Q: What does DFT-r2SCAN give for AlCuV (space group P4/nmm, No. 129)?
A: The electronic DOS in a window of about ±0.2 eV centered on the Fermi energy is 0.498 states/eV per atom.

Q: What does vdW-DF-C09 give for the point defect Li_Ta in D022 Al3Ta (space group I4/mmm, No. 139) (1 in 9)?
A: The electronic DOS in a window of about ±0.4 eV centered on the Fermi energy is 0.215 states/eV per atom.

Task: estimate the DFT-HSE06 result for the point defect In_Zn (site 1 of 3) in Zn4PdCa2Si3 (space group P-4m2, No. 115) (1 in 12).
Answer: electronic DOS in a window of about ±0.4 eV centered on the Fermi energy 0.252 states/eV per atom

Q: What does PBEsol+SOC give for the (10-11) surface of UB2 (space group P6/mmm) (11.0 Å film) (remark: doubtful: it includes the strain energy of another functional's geometry)?
A: The surface energy per unit area is 2.97 J/m^2.

Q: What does r2SCANh give for the point defect Mn_Cu in Cu2AgPS4 (space group I-42m, No. 121) (1 in 8)?
A: The calculated largest Eg near the Fermi energy is 1.424 eV, the calculated energy of the lowest unoccupied state relative to the highest occupied state is 0.596 eV, the net spin magnetisation per cell is 4 μ_B and the largest on-site spin moment is 3.879 μ_B.

Q: What does DFT-HSE06 give for the point defect Au_V in VSe (space group Cmcm, No. 63) (1 in 16) (remark: doubtful: the moment doesn't fit the electron count, so bands are partly filled on this k-mesh)?
A: The calculated largest Eg near the Fermi energy is 1.872 eV, the calculated energy of the lowest unoccupied state relative to the highest occupied state is 0.000 eV, the net spin magnetisation per cell is 3.25 μ_B and the largest on-site spin moment is 2.579 μ_B.

Task: estimate the DFT-HSE06 result for Sn2Al3PdMg3 (space group P-62m, No. 189).
Answer: electronic DOS in a window of about ±0.4 eV centered on the Fermi energy 0.210 states/eV per atom and largest normal-mode wavenumber at the simulation cell's Brillouin-zone center 302.1 cm^-1

Task: estimate the DFT (LDA) result for ZnNaRbS2 (space group C2/c, No. 15).
Answer: electron effective mass 0.24 mₑ

Q: What does r2SCAN+rVV10 give for the (0001) surface of Pt3In (space group P63/mmc) (6.9 Å film)?
A: The work function is 5.20 eV.

Q: What does DFT-PBEsol give for the point defect Pd_Au (q = 0) in In2Ag2AuPd2 (space group C2/m, No. 12) (28-atom cell, from the pure elements)?
A: The E_form is -0.36 eV.

Q: What does rev-vdW-DF2 give for TaCaN2 (space group R-3m, No. 166) (remark: doubtful: it includes the strain energy of another functional's geometry)?
A: The ΔEf is -1.46 eV per atom.
When TaCaN2 (R-3m) is measured, the formation enthalpy is -643.7 kJ/mol (powder, high-temperature oxide melt drop solution calorimetry).

Task: estimate the DFT-HSE06 result for Al3GaSbPAs2 (space group Amm2, No. 38).
Answer: average distance d_avg from Sb to the 4 nearest atoms 2.584 angstrom

Q: What does DFT-r2SCAN give for the (100) surface of ZrNbGa (space group I4/mmm) (5.7 Å film)?
A: The avg. NN distance rNN is 2.721 angstrom, the geometric slab thickness excluding atomic radii is 3.861 angstrom and the shortest nearest-neighbor distance is 2.665 angstrom.

Task: estimate the DFT-r2SCAN result for the (110) surface of LiMoOsAl (space group F-43m) (8.5 Å film).
Answer: work function 4.02 eV

Task: estimate the DFT-r2SCAN result for the point defect P_B (7-fold site) in NiB4 (space group R-3m, No. 166) (1 in 52).
Answer: lattice constant a 2.925 angstrom, unit-cell edge length c 14.96 angstrom, average bond length at the dopant site (7 nearest neighbors) 2.096 angstrom and change in cell volume per atom 1.640 %

Q: What does vdW-DF-C09 give for MnMg2Cl6 (space group C2/m, No. 12) (remark: doubtful)?
A: The hole eff. mass (directional harmonic avg.) is 1.560 mₑ.

Q: What does r2SCAN+SOC give for Y3GeC (space group Cmcm)?
A: The electronic DOS in a window of about ±0.4 eV centered on the Fermi energy is 0.663 states/eV per atom.

Q: What does HSE03 give for the point defect V_Si (q = 0) in Cu3Si (space group C2/m, No. 12) (32-atom cell)?
A: The electronic DOS in a window of about ±0.4 eV centered on the Fermi energy is 0.237 states/eV per atom.

Task: estimate the DFT (LDA) result for the (100) surface of YRuZn2 (space group I4/mmm) (8.0 Å film) (remark: doubtful: it includes the strain energy of another functional's geometry).
Answer: surface energy per unit area 1.63 J/m^2

Task: estimate the DFT-r2SCAN result for a neutral Mg vacancy (5-fold site) in Mg3MnN3 (space group Cmcm) (28-atom cell).
Answer: net spin magnetisation per cell 2 μ_B and largest on-site spin moment 1.808 μ_B

Task: estimate the DFT-PBEsol result for the point defect Ca_Mg in Ga2MgSe2Te2 (space group P1, No. 1) (1 in 5).
Answer: calculated largest Eg near the Fermi energy 1.562 eV and calculated energy of the lowest unoccupied state relative to the highest occupied state 1.562 eV

Task: estimate the OFR2 result for Sc2SiGeO7 (space group Imma).
Answer: median energy of optical transitions 8.413 eV

Q: What does r2SCAN+rVV10 give for the point defect V_Cl (q = 0) in tetragonal YOCl (24-atom cell)?
A: The net spin magnetisation per cell is 1 μ_B and the largest on-site spin moment is 0.065 μ_B.

Task: estimate the DFT-r2SCAN result for a film with its surfaces parallel to the (10-10) planes of Nb3Ti3GeSi2 (about 12 Å thick (on the ordered crystal's own axes)).
Answer: electronic DOS in a window of about ±0.2 eV centered on the Fermi energy 0.793 states/eV per atom